DFT results

With LDA (VWN), we obtain for Na2CaOF2 (P4/mmm, tetragonal) (-1% biaxial strain in the (001) plane) a computed band gap of 2.1 eV.
Calculations on filled skutterudite LaRu4P12 (-0.5% biaxial strain in the (001) plane) with PBE yield an energy relative to the unstrained cell of 0.806 meV/atom and a mean in-plane stress, positive in tension of -1.645 GPa.
Calculations on InGaNAs (Pm) (+1% uniaxial strain along [010], other dimensions held) with PBE yield a density of states within about 0.2 eV of the Fermi level of 0.099 states/eV per atom.
Calculations on Ca3NAs (Pm-3m, cubic) with GLLB-SC yield a mean electron effective mass of 0.33 m_e.
With optB88-vdW, we obtain for In2GaYN4 (Pm, monoclinic) (at 3 GPa) a hole mass (harmonic mean over directions) of 2.012 m_e.
Calculations on Cu2AuAl (Fm-3m, cubic) (at 7.5 GPa) with PET-OMat-S (machine-learned potential) (remark: without LO-TO splitting) yield a highest zone-center phonon frequency of 252 cm-1.
With PBE+rVV10L, we obtain for TaMo3S5Se3 (Pm) (-1.5% uniaxial strain along [001]) a density of states within about 0.4 eV of the Fermi level of 0.231 states/eV per atom.
Calculations on Nb2O5 (I4/mmm) with PBE (remark: doubtful) yield a mean electron effective mass of 0.38 m_e. Experimentally, Nb2O5 (phase not stated) has an electron mass of 3 m_e (density-of-states).
Calculations on rocksalt vanadium nitride with RPBE yield a volume of 9 Å³/atom. Experimentally, it has a volume of 8.77 Å³/atom (diffraction).
Calculations on ZrHfO4 (I-4m2, tetragonal) (-1.5% biaxial strain in the (001) plane) with optB88-vdW (remark: doubtful) yield a hole mass (harmonic mean over directions) of 2.175 m_e.
Calculations on tetragonal barium titanate (P4mm, tetragonal) (-1% uniaxial strain along [001]) with PBEsol yield a volume of 13 Å³/atom. When unstrained BaTiO3 (P4mm) is measured, the volume is 12.86 Å³/atom (diffraction).
With PBEsol, we obtain for InAlPSb (R3m) (at 3 GPa) a bulk modulus of 72 GPa.
Calculations on CrMoN2 (R-3m) with r2SCAN (remark: not the ground state) yield a net magnetic moment of 0.7 μB/atom.
With PBEsol, we obtain for In3Ga2AlP6 (P3m1, trigonal) an elastic constant C13 of 38.64 GPa, an elastic constant C33 of 157.5 GPa, an elastic constant C44 of 30.87 GPa, a Poisson's ratio (Hill average) of 0.280, a Vickers hardness (empirical estimate) of 5.758 GPa and a longitudinal speed of sound in a polycrystal of 5.430 km/s.
Calculations on In8PAs7 (R3, rhombohedral) (+0.75% uniaxial strain along [1-100]) with PBE yield a mean transverse strain of -0.213 %.
With PBE, we obtain for magnesium chromite (MgCr2O4) (Cmc21, orthorhombic) (-0.5% uniaxial strain along [001]) a longest distance from O to its first shell of neighbours of 2.264 Å and a mean transverse strain of 0.117 %.
With HSE06@PBE, we obtain for Li2O (Fm-3m) (at 1.5 GPa) a computed smallest direct gap of 7.290 eV.
Calculations on Y4Al4Ge3Si (Amm2, orthorhombic) with r2SCAN yield a density of states within about 0.4 eV of the Fermi level of 0.272 states/eV per atom.
With PBEsol, we obtain for Ti4Co7Ge3Si3 (R3m, rhombohedral) (-3% biaxial strain in the (0001) plane, other dimensions held) a computed band gap of 0.0 eV.
Calculations on HfPtSi (Pnma, orthorhombic) (+2% biaxial strain in the (001) plane) with PBEsol yield a longest distance from Hf to its first shell of neighbours of 3.491 Å and a strain normal to the (001) plane of -1.359 %.
With PET-OMat-S (machine-learned potential), we obtain for CdHgSSe (Pmm2, orthorhombic) (+3.6% biaxial strain in the (001) plane) an energy relative to the unstrained cell of 8.705 meV/atom and a mean in-plane stress, positive in tension of 1.359 GPa.
Calculations on Se (P3121) with revPBE+D3(BJ) yield a volume of 23 Å³/atom. In the lab, it shows a volume of 26.10 Å³/atom (diffraction).
With PBEsol, we obtain for In4P3As (Amm2, orthorhombic) (-1% uniaxial strain along [001]) a computed smallest direct gap of 0.266 eV.
With PBEsol, we obtain for yttrium orthoaluminate (YAlO3) (R-3c, rhombohedral) (+1.5% uniaxial strain along [0001]) (remark: doubtful) a lowest optical phonon at the zone centre (negative if imaginary) of -51.51 cm⁻¹.